Simulation summary

[GGA-PBEsol] CoSi₂ (space group I4/mmm), under 4 GPa: theoretical band gap = 0.00 eV
[PBE0] zinc-blende GaAs (space group F-43m): theoretical band gap = 1.84 eV [measured: band gap = 1.42 eV (zincblende, 300 K, spectroscopic ellipsometry)]